DFT results

DFT-PBEsol gives Ge4 Ni1 Pd5 (Pm, No. 6) an average volume per atom of 15.2 Å³ per atom.
PET-OMat-S (machine-learned potential) gives Ge1 Ni5 (C2/m, No. 12) ((100) in-plane biaxial strain of -1%) an average volume per atom of 11.0 Å³ per atom.
GFN1-xTB (tight binding) gives S2 W1 (P-6m2, No. 187) (under 2 GPa) (remark: doubtful: it relaxed to a cell whose proportions differ from the given one's by over 8%) an average volume per atom of 17.0 Å³ per atom. As measured, S2 W1 (R3m) at ambient pressure has a volume of 17.74 Å³/atom (diffraction).
PET-OMat-S (machine-learned potential) predicts that Heusler MnCo2Si (Fm-3m) (-1.2% biaxial strain in the (001) plane) has an average volume per atom of 11.1 Å³ per atom. When unstrained MnCo2Si (Fm-3m) is measured, the volume is 11.09 Å³/atom (diffraction).
DFT-r2SCAN gives Au4 Cu3 In1 (I4/mmm, No. 139) (uniaxial [100] strain of +1.6%) an average volume per atom of 15.8 Å³ per atom.
DFT-HSE06 predicts that monoclinic HfO2 (P21/c) has an average volume per atom of 11.4 Å³ per atom. In the lab, HfO2 (P21/c) shows a volume of 11.53 Å³/atom (diffraction).
rev-vdW-DF2 gives MoOs3 (Pmmn) an average volume per atom of 14.5 Å³ per atom.
DFT-HSE06 predicts that Ca8Co (Fm-3m) has an average volume per atom of 39.0 Å³ per atom.
DFT-r2SCAN gives Be1 Cl6 Ge1 K1 Na1 (R3, No. 146) ((0001) in-plane biaxial strain of +2%) an average volume per atom of 28.3 Å³ per atom.
rev-vdW-DF2 predicts that Cd1 Cl6 Pb2 (P-31m, No. 162) has an average volume per atom of 29.1 Å³ per atom.
DFT-PBEsol gives Mn1 O6 Re1 Sr2 (Fm-3m, No. 225) (remark: doubtful) an average volume per atom of 11.8 Å³ per atom.
PET-OMAD-S (machine-learned potential) predicts that 2H-LiTaS₂ (uniaxial [1-100] strain of -1.5%) has an average volume per atom of 15.2 Å³ per atom.
mBEEF gives θ-Al₂O₃ an average volume per atom of 9.3 Å³ per atom. As measured, Al2O3 (C2/m) has a volume of 9.37 Å³/atom (diffraction).
LAK gives Al3 As3 B1 Sb1 (Amm2, No. 38) an average volume per atom of 22.6 Å³ per atom.
DFT-r2SCAN gives Ge7 Si1 (P-4m2, No. 115) ((001) in-plane biaxial strain of -2.4%) an average volume per atom of 21.7 Å³ per atom.
SevenNet-l3i5 (machine-learned potential) predicts that CaCdO2 (P4/nmm) has an average volume per atom of 13.9 Å³ per atom.